Simulation summary

Formula; Symmetry; Functional; Result; measured
tetragonal Cd2 Ga1 Li1 Te4; I-42m; GGA-PBEsol; lowest optical phonon at the zone centre (negative if imaginary) 39.17 cm⁻¹; -
fluorite CeO₂; -; r²SCAN+D3(BJ); "lowest optical phonon at the zone centre (negative if imaginary) 273.2 cm⁻¹; mean electronic relative permittivity 6.908; long-wavelength refractive index (mean over directions) 2.628; birefringence (extraordinary less ordinary index) 0.000"; electronic permittivity = 5.31 (single crystal, transmissivity and reflectivity), refractive index = 2.2 (cubic, at 5000 nm)
orthorhombic Ba1 Cd1 Pt1 Sn2; Imm2; r²SCAN; lowest optical phonon at the zone centre (negative if imaginary) 44.89 cm⁻¹; -
rhombohedral F6 Ni1 Sn1; R-3; r²SCAN; lowest optical phonon at the zone centre (negative if imaginary) 134.4 cm⁻¹; -